Computed values

[an optimally tuned hybrid (PBE-based, with a spin-orbit correction)] LiAgP2S6 [No. 12]: calculated excess of the least direct gap over the band gap, by the optimally tuned hybrid = 0.38 eV
[HSE06] BiMg8RhSn14O40 [No. 1]: energy of formation = -1.83 eV per atom
[r2SCAN] CsCo24Ge26 [No. 6]: calculated band gap = 0.00 eV
[r2SCAN] Sr3Ti14N21 [No. 143]: energy of formation = -1.61 eV per atom
[r2SCAN] hexagonal diamond silicon(10-13) [No. 194]: surface energy = 1.58 J/m² [observed: Si (Fd-3m): surface energy 1.23 J/m² ({111} implied)]
[r2SCAN+rVV10] CsAlTa8SiTe8 [No. 75]: shear modulus = 17 GPa, Young's modulus = 44 GPa
[HSE06] Mg4GeBiI [No. 164]: calculated band gap = 0.87 eV
[r2SCAN] nickel: volume = 10.5 Å³ per atom [observed: volume 10.94 Å³/atom (diffraction)]
[r2SCAN+U] Li10Co(AsO4)4 [No. 6]: shear modulus = 36 GPa, Young's modulus = 92 GPa
[r2SCAN] TaMo7Ge16 [No. 139], hydrogen interstitial defect (H_i): binding energy of one added H atom = -0.88 eV, volume that one added H atom takes up = 3.5 Å³, change of the cell's net moment with one H atom added = 0.00 μB
[r2SCAN] GaAl4N5 [Cmc21], (310) surface: surface energy = 2.37 J/m²
[r2SCAN] Li8TaO6(-111) [No. 2]: surface energy = 0.03 J/m²